Computed values

| formula | space group | case | theory | remark | result | lab value |
|---|---|---|---|---|---|---|
| hexagonal Fe | P6/mmm | - | r2SCAN | - | computed energy gap 0.00 eV | Fe (Im-3m): band gap 0 eV (a metal, no gap) |
| Co3V | - | (0001) surface slab, about 14 Å thick, with Ru for the outermost Co | r2SCAN | - | electronic DOS in a window of about ±0.2 eV centered on the Fermi energy 1.125 states/eV per atom | - |
| (100) tetragonal FeSrB surface | P4/nmm | 9.2 Å film | HSE06 | doubtful | vacuum work function 2.83 eV | - |
| Zn2BeTe3 | - | (100) surface slab, about 8 Å thick ({110} on the underlying cubic axes), with Se for the outermost Te | HSE06 | - | computed direct band gap 2.673 eV | - |
| IrCu | - | (110) film, about 8 Å thick ({110} on the underlying tetragonal axes), with Ag for the outermost Cu | r2SCAN | - | electronic DOS in a window of about ±0.2 eV centered on the Fermi energy 1.006 states/eV per atom | - |
| monoclinic Ni8Pt2FeMn | C2/m | - | r2SCAN+rVV10 | - | average volume per atom 11.7 A^3/atom | - |
| tetragonal Pd2V3 | I4/mmm | neutral C in an interstitial position, 25-atom cell | LDA | - | electronic DOS in a window of about ±0.4 eV centered on the Fermi energy 0.889 states/eV per atom | - |
| tetragonal Pt2Mo3W3 | P-4m2 | - | PET-OMAD-S (machine-learned potential) | - | average volume per atom 15.2 A^3/atom | - |
| (11-20) hexagonal AgNi2Co3 surface | P-6m2 | 7.6 Å film | PBEsol | - | vacuum work function 4.43 eV | - |
| Ag2InGaSe2Te2 | C2 | (100) surface, 12.5 Å film | r2SCAN | - | surface formation energy 0.54 J/m2 | - |
| rhombohedral SbSe2 | R-3m | - | PBEsol+D3(BJ) | - | electronic DOS in a window of about ±0.2 eV centered on the Fermi energy 0.626 states/eV per atom | - |
| CsFeS2O8 | P-3 | - | optPBE-vdW | not the ground state | maximum local spin moment 4.043 Bohr magnetons | - |
| (110) tetragonal Al5PdRh4 surface | P4/mmm | 8.3 Å film | SG4 | - | electronic DOS in a window of about ±0.2 eV centered on the Fermi energy 0.486 states/eV per atom | - |
| monoclinic NiRb2As2 | C2/c | Au-on-Ni substitution, 1 in 6 | r2SCAN | - | computed widest gap in the density of states around E_F 0.416 eV; computed HOMO-LUMO energy gap ΔE_HL 0.000 eV | - |
| (111) cubic SnRh3 surface | Pm-3m | 4.5 Å film | HSE06 | - | computed energy gap 0.00 eV | - |
| monoclinic BiPd4Se | C2/m | Ag-on-Pd substitution (next to 1 Bi, 7 Pd and 3 Se), 1 in 16 | MACE-MPA-0 (machine-learned potential) | - | substitutional energy 0.32 eV | - |
| (100) orthorhombic PdRb2P2 surface | Cmcm | 6.5 Å film | r2SCAN | - | E_vac − E_VBM 1.24 eV | - |
| MgZrPdAg | F-43m | (110) surface, 4.6 Å film | r2SCAN+SOC | - | electronic DOS in a window of about ±0.2 eV centered on the Fermi energy 0.907 states/eV per atom | - |
| hexagonal SrLiP | P63/mmc | neutral P vacancy, 24-atom cell, from the pure elements | r2SCAN | - | defect formation energy 4.82 eV | - |
| monoclinic ZrYBa2O6 | C2/m | neutral O vacancy (5-fold site), 30-atom cell, from the pure elements | PBEsol | - | defect formation energy -0.03 eV | - |
| TiTaAl4 | Cmcm | neutral H interstitial, 36-atom cell, from the pure elements | MS-PBEl | doubtful: it includes the strain energy of another functional's geometry | defect formation energy 0.61 eV | - |
| NiCl2 | P63mc | sheet, 3 layers | LDA | - | computed energy gap 0.68 eV | bulk NiCl2 (R-3m): band gap 4.7 eV |
| W5Mo7 | P2/m | neutral W vacancy (site 3 of 4), 24-atom cell | r2SCAN+D3(BJ)-ATM | - | electronic DOS in a window of about ±0.4 eV centered on the Fermi energy 0.528 states/eV per atom | - |
| CoNi3Cu10 | C2 | - | r2SCAN | - | electronic DOS in a window of about ±0.4 eV centered on the Fermi energy 0.587 states/eV per atom; spin polarization around the Fermi energy -13.03 %; maximum local spin moment 1.900 Bohr magnetons; excess enthalpy over a mechanical mixture of Immm Co2Cu5 and Immm Ni2Cu5 -3.108 meV per atom | - |